First-principles data

When a neutral Cd antisite on the Zn site (next to 3 S and 1 Se) in Cd3Zn3S2Se4 (space group P3m1, #156) (48-atom cell) is calculated with HSE06 hybrid DFT, the average outward displacement of the defect's nearest neighbors is 0.130 Å and the maximum host-atom displacement is 0.160 Å. When SrTa2O6 (space group P-31m) is calculated with r2SCAN+rVV10, the V/N is 14.2 Å³/atom. In the lab, SrTa2O6 (Pnma) shows a volume of 13.12 Å³/atom (diffraction). We ran r2SCAN meta-GGA on the (11-20) face of BaMoF6 (space group R-3m, #166) (7.5 Å film) and found that its CBM depth below vacuum is 4.87 eV. We ran r2SCAN meta-GGA on a F substitutional on O (next to 1 Ca and 2 Sn) in K2CaSnO4 (space group P2/m, #10) (1 in 16) and found that its substitution energy is -0.02 eV. We ran r2SCAN meta-GGA on a neutral vacancy on the Nb sublattice in a sheet of InNbO3 (30-atom cell) and found that its thickness excluding van der Waals radii is 4.785 Å, its average outward displacement of the defect's nearest neighbors is 0.212 Å and its maximum host-atom displacement is 1.617 Å. When MgLi2SiSe4 (space group I-42m, #121) is calculated with GGA-PBEsol, the V/N is 23.1 Å³/atom. When a Si substitutional on Ga in LaGa3 (space group P63/mmc, #194) (1 in 18) is calculated with r2SCAN meta-GGA, the cell parameter a is 6.624 Å, the length of lattice vector c is 4.520 Å, the average nearest-neighbor distance at the 6-coordinate dopant site is 2.703 Å and the change in cell volume per atom is -0.715 %. We ran PET-OMat-S+D3(BJ) (machine-learned potential) on the (11-20) face of B2PSb (space group R3m, #160) (5.2 Å film) and found that its surface energy per unit area is 1.48 J m⁻². We ran HSE06 hybrid DFT on MgPt2Si2 (space group C2/m, #12) and found that its theoretical energy gap is 0.00 eV. When a sheet of FeWO4Cl (space group P4/nmm) (2 layers) is calculated with rVV10 (remark: not the ground state), the average electron effective mass is 1.36 mₑ. We ran r2SCAN+SOC on the (110) face of Ca2LaRh (space group Cmcm, #63) (11.2 Å film) (remark: doubtful: it includes the strain energy of another functional's geometry) and found that its surface energy per unit area is 0.83 J m⁻². When Ca2Ta2Ni11Pd (space group I4/mmm, #139) is calculated with r2SCAN meta-GGA, the DOS within ~0.4 eV of E_F is 0.795 states/eV per atom and the ΔH_mix relative to CaTaPd6 (P4/mmm) and CaTaNi6 (P4/mmm) is 42.28 meV atom⁻¹.